First-principles data

Cu7Ag (Fm-3m, #225) / PET-OMAD-S (machine-learned potential) / lowest q = 0 optical phonon frequency ν_opt (minus sign if imaginary) 91.28 1/cm
Re7Fe (Fm-3m, #225) / MACE-MPA-0 (machine-learned potential) / G_VRH 122.8 GPa / aggregate Young's modulus Y (VRH) 324.7 GPa / C11 438.9 GPa / C12 236.7 GPa / C44 139.8 GPa / Hill-averaged Poisson ratio 0.322
TaNbO4 (R3m, #160) / r2SCAN+D3(BJ) / electronic DOS in a window of about ±0.2 eV centered on the Fermi energy 0.885 states/eV per atom
V2MoO6 (P-31m, #162), under biaxial strain of +3.6% in the (0001) plane, other dimensions fixed / TM / net spin moment 0.44 μB per atom
Fe4Co3 (I4/mmm) / DFT (PBEsol) / net spin moment 2.25 μB per atom
AgAuCdSiS4 (I-4, #82) / GAM / reciprocal of the direction-averaged inverse hole effective mass 1.024 m0
In3Ga2P4As (I-4m2, #119), at 6 gigapascals / PET-OMAD-S+D3(BJ) (machine-learned potential) / average volume per atom 21.5 Å³/atom
nickel tungsten oxide (NiWO4) (P2/c, #13), +−+− spin arrangement / PBEsol+U / maximum site-projected spin moment 1.799 μ_B / energy relative to the FM-initialized state -2.516 meV per Ni atom; vs experiment: NiWO4 (P2/c): ordered moment 2.25 μB (single crystal, for Ni, single-crystal neutron diffraction)